When GdAg₁₆Hg₇GaGe₇Te₁₆Se₁₆ [P2] is calculated with r²SCAN+rVV10, the volume per atom is 28.5 Å^3/atom.
We ran r²SCAN+rVV10 on Pr3Tb3Al2Br6 [Fmmm] and found that its volume per atom is 29.8 Å^3/atom.
We ran r²SCAN on CuAsF6 [R-3] and found that its volume per atom is 13.0 Å^3/atom.
We ran r²SCAN on NiIr₃Pt₃Ag₃ [R3̄m] and found that its volume per atom is 15.1 Å^3/atom.
We ran r²SCAN on Zr₇WB₁₆ [R3̄m] and found that its volume per atom is 10.1 Å^3/atom.
When La₂Ni₂Ir [Cmce] is calculated with r²SCAN, the volume per atom is 19.8 Å^3/atom.
When LuAsO₃ [Pnma] is calculated with r²SCAN, the volume per atom is 13.3 Å^3/atom.
We ran r²SCAN on iron monoboride [P6̄m2] and found that its volume per atom is 8.0 Å^3/atom. When FeB (Pnma) is measured, the volume is 8.23 Å³/atom (300 K, diffraction).
We ran r²SCAN on AlB2-type vanadium diboride [P6/mmm] and found that its volume per atom is 7.8 Å^3/atom. When VB2 (P6/mmm) is measured, the volume is 7.82 Å³/atom (diffraction).
We ran r²SCAN on TmAu₃ [I4/mmm] and found that its volume per atom is 19.2 Å^3/atom. Measurements on TmAu3 (Pmmn) find a volume of 18.83 Å³/atom (diffraction).
When Bi₃AsO₆ [P2₁] is calculated with r²SCAN, the volume per atom is 16.7 Å^3/atom.
When CsAsSeS5 [Pmn21] is calculated with r²SCAN+rVV10, the volume per atom is 29.2 Å^3/atom.